First-principles data

Formula; Space group; Case; lab value; Theory; Remark; Result
Ga2Ni9Nb; P4/mmm; -; -; PET-OMat-S (machine-learned potential); -; K0 190 GPa
Al2TaNbN4O2; P1; -0.8% uniaxial strain along [100]; -; DFT (PBE); -; "largest N–ligand distance in the first coordination shell 1.972 angstrom; avg. transverse strain εT 0.210 %"
ordered InP0.25As0.25Sb0.5; Pmm2; -; -; PET-OMat-S (machine-learned potential); -; atomic volume 32.1 Å³ per atom
ReNbSSe3; P3m1; -; -; PBE+D3(BJ); -; "unit-cell parameter a 3.348 angstrom; lattice constant c 12.12 angstrom; ρ_calc 7.734 g/cc; avg. NN distance rNN 2.510 angstrom"
InScYN3; Imm2; -0.8% biaxial strain in the (001) plane; -; DFT (PBEsol); -; "unit-cell parameter a 3.278 angstrom; b 4.648 angstrom; lattice constant c 9.855 angstrom; ρ_calc 6.429 g/cc; avg. NN distance rNN 2.275 angstrom; shortest Y–neighbor distance in the first coordination shell 2.328 angstrom"
AuCdP3; C2/m; -; -; DFT (PBEsol); -; "shortest P–neighbor distance in the first coordination shell 2.203 angstrom; largest P–ligand distance in the first coordination shell 2.642 angstrom"
Mn5C2; C2/c; +3% biaxial strain in the (001) plane; -; DFT (PBEsol); -; "largest C–ligand distance in the first coordination shell 2.233 angstrom; strain component in the direction normal to (001) -2.110 %"
AgPt; P-6m2; -; -; PET-OMat-S (machine-learned potential); -; ΔHf -0.05 eV/atom
Ti3Si3N8; Pm; -; -; WC; -; atomic volume 12.0 Å³ per atom
ordered In0.5Ga0.5Se; P-6m2; -; -; PBE0@PBE; -; calculated electronic band gap 1.74 eV
Sn2AuCu2Ag; I4mm; -1% biaxial strain in the (100) plane; -; DFT (PBE); -; calculated electronic band gap 0.00 eV
InGaSSe; Pm; -0.75% uniaxial strain along [100]; -; PBE+D3(BJ); -; atomic volume 25.2 Å³ per atom
NbSrO3; Imma; -; NbSrO3 (Pnma): volume 13.07 Å³/atom (diffraction); MACE-MPA-0 (machine-learned potential); -; atomic volume 13.4 Å³ per atom
tetragonal Mo2B; I4/mcm; -2% biaxial strain in the (001) plane; unstrained Mo2B (I4/mcm): volume 12.15 Å³/atom (diffraction); DFT (PBEsol); -; atomic volume 11.7 Å³ per atom
TiMo3C4; C2/m; -1% biaxial strain in the (001) plane; -; DFT (PBEsol); -; "unit-cell parameter a 10.08 angstrom; b 3.004 angstrom; lattice constant c 5.320 angstrom; ρ_calc 8.051 g/cc; avg. NN distance rNN 2.129 angstrom; shortest Mo–neighbor distance in the first coordination shell 2.127 angstrom"
Sn2Re2S7Se; P3m1; -; -; DFT-LDA; -; average DOS within approximately ±0.4 eV of the Fermi level 0.367 states/eV per atom
ScIn2P2As; P-6m2; at 3 GPa; -; PBE+D3(BJ); -; "unit-cell parameter a 4.374 angstrom; lattice constant c 9.052 angstrom; ρ_calc 4.556 g/cc; avg. NN distance rNN 2.525 angstrom; shortest P–neighbor distance in the first coordination shell 2.525 angstrom; largest P–ligand distance in the first coordination shell 2.755 angstrom"
BaSb2; P21/m; -1.5% biaxial strain in the (001) plane; -; DFT-LDA; -; atomic volume 32.8 Å³ per atom
Zr2PbBaO6; Pmm2; +3% uniaxial strain along [001], other dimensions held; -; r2SCAN meta-GGA; -; calculated minimum vertical band gap 4.253 eV
Ir3Co7; P3m1; +1% biaxial strain in the (0001) plane; -; DFT (PBEsol); -; "average DOS within approximately ±0.2 eV of the Fermi level 1.084 states/eV per atom; spin polarization ratio near the Fermi energy -20.26 %; largest atomic spin magnetic moment 1.650 μB; strain-induced change in total energy 4.241 meV per atom; average in-plane stress (tensile positive) 5.683 GPa"
ordered W0.875Mo0.125; P-4m2; -1.6% uniaxial strain along [001]; -; PET-OMAD-S (machine-learned potential); -; "strain-induced change in total energy 5.651 meV per atom; uniaxial stress (+ tensile, − compressive) -7.243 GPa"
Al3As2Sb; Imm2; +2% biaxial strain in the (001) plane; -; DFT (PBEsol); without LO-TO splitting; highest phonon wavenumber at q = 0 (without LO–TO splitting) 342 cm⁻¹
Sn2ZrGeSi2N8; Pm; -1.5% uniaxial strain along [001]; -; DFT (PBE); -; atomic volume 14.1 Å³ per atom
SiP; -; two-dimensional (2D) nanosheet; -; DFT (PBEsol); -; CBM depth below vacuum 4.09 eV
Sn2Si2CGe3; R3m; at 1 GPa; -; r2SCAN meta-GGA; -; (V − V0)/V0 -1.347 %
GaTlTe2; -; two-dimensional (2D) nanosheet, +1.5% uniaxial strain in its plane, at right angles to a shortest lattice vector; -; DFT (PBEsol); -; "avg. NN distance rNN 2.696 angstrom; height difference Δz between the highest and lowest atoms 5.306 angstrom; shortest Te–neighbor distance in the first coordination shell 2.711 angstrom; largest Te–ligand distance in the first coordination shell 2.857 angstrom; lateral strain ε_lat (in-plane) -0.334 %"
YGa5N6; Cm; -; -; HSE06@PBE; -; calculated electronic band gap 2.83 eV
SiZr2TiO8; Pmm2; -; -; AM05; doubtful: it includes the strain energy of another functional's geometry; ΔHf -2.85 eV/atom
AlTiBi2O6; R3; -; -; TPSS; -; average DOS within approximately ±0.2 eV of the Fermi level 0.313 states/eV per atom
2H-Au; -; -; "a = 2.9, c = 4.88 Å (diffraction); Au (fcc, Fm-3m): density 19.32 g/cm³ (273 K)"; DFT (PBE); -; "ρ_calc 18.18 g/cc; avg. NN distance rNN 2.921 angstrom; unit-cell parameter a 2.921 angstrom; lattice constant c 4.872 angstrom; average distance from the Au site to its 12 nearest neighbors 2.942 angstrom"
Au4GeSiSb4; Amm2; -; -; DFT-LDA; doubtful: it includes the strain energy of another functional's geometry; ΔHf 0.17 eV/atom
ordered Ta0.5Nb0.5MoAl6; Pmmm; +3% biaxial strain in the (001) plane; -; r2SCAN meta-GGA; -; "unit-cell parameter a 3.905 angstrom; b 7.890 angstrom; lattice constant c 8.286 angstrom; ρ_calc 5.136 g/cc; avg. NN distance rNN 2.759 angstrom; shortest Mo–neighbor distance in the first coordination shell 2.696 angstrom"